KHO (space group P2$_1$) by r2SCAN meta-GGA → cell volume per atom 14 Å³ per atom; vs experimental value: KHO (P21/c): volume 14.04 Å³/atom (diffraction)
ordered PbGe$_{0.25}$Sn$_{0.75}$ (space group Cm) by HSE06 hybrid DFT → cell volume per atom 37 Å³ per atom
Sr$_2$AuSi (space group Amm2) by rev-vdW-DF2 → cell volume per atom 29 Å³ per atom
Y$_6$In$_2$GaP$_3$ (space group C2/m), biaxially strained by -0.5% in the (010) plane by r2SCAN meta-GGA → cell volume per atom 26 Å³ per atom
Pt (space group I4/mmm) by MS-B86bl → cell volume per atom 15 Å³ per atom; vs experimental value: Pt (Fm-3m): volume 15.08 Å³/atom (diffraction)
Ti$_2$Zr$_4$B$_3$C (space group C2) by PET-OMAD-S (machine-learned potential) → cell volume per atom 15 Å³ per atom
Ti$_4$AlSn (space group C2/m) by HSE06 hybrid DFT → cell volume per atom 17 Å³ per atom
PdNiCu$_4$ (space group P4/mmm) by r2SCAN meta-GGA → cell volume per atom 12 Å³ per atom
Zn$_5$In$_2$S$_8$ (space group I$\bar{4}$m2) by DFT (PBEsol) → cell volume per atom 21 Å³ per atom
Ba (space group Im-3m), +3% biaxial strain in the (001) plane by r2SCAN meta-GGA → cell volume per atom 67 Å³ per atom; vs experimental value: unstrained Ba (Im-3m): volume 62.50 Å³/atom (5 K, diffraction)
Cu$_2$CdVS$_2$Se$_2$ (space group Fmm2) by r2SCAN meta-GGA → cell volume per atom 21 Å³ per atom
MgCdZn$_2$Se$_3$S (space group Cm) by CAM-B3LYP → cell volume per atom 24 Å³ per atom
NaEuS2 (space group R-3m) by HSE06 hybrid DFT → cell volume per atom 24 Å³ per atom
MgCdSeS (space group Pmm2), biaxially strained by -2.25% in the (001) plane by r2SCAN+D4 → cell volume per atom 20 Å³ per atom
scheelite-type GdVO$_4$ by HSEsol → cell volume per atom 12 Å³ per atom; vs experimental value: GdVO4 (I41/amd): volume 13.86 Å³/atom (293 K, diffraction)
Zr2AgAl (space group P4/mmm), +1.5% uniaxial strain along [110] by r2SCAN meta-GGA → cell volume per atom 19 Å³ per atom
GeSi$_5$ (space group P3m1) by DFT (PBEsol) → cell volume per atom 20 Å³ per atom
Sr$_3$CdC$_4$N$_8$ (space group R$\bar{3}$m) by r2SCAN meta-GGA → cell volume per atom 16 Å³ per atom
K2Na2TiTe4 (space group C222) by DFT (PBEsol) → cell volume per atom 39 Å³ per atom
GaAl$_5$N$_5$P (space group P3m1), biaxially strained by +3% in the (0001) plane by MACE-MPA-0 (machine-learned potential) → cell volume per atom 12 Å³ per atom
B20 PtAl (space group P2$_1$3), biaxially strained by +0.8% in the (111) plane by r2SCAN meta-GGA → cell volume per atom 15 Å³ per atom
SrHfCuAs$_2$ (space group I$\bar{4}$m2) by DFT (PBEsol) → cell volume per atom 22 Å³ per atom
Hf$_5$TiS$_6$ (space group P$\bar{6}$2m), biaxially strained by +1% in the (0001) plane by r2SCAN meta-GGA → cell volume per atom 17 Å³ per atom
CaTiF6 (space group Fm-3m) by r2SCAN+D3(BJ) → cell volume per atom 17 Å³ per atom; vs experimental value: CaTiF6 (R-3m): volume 16.99 Å³/atom (diffraction)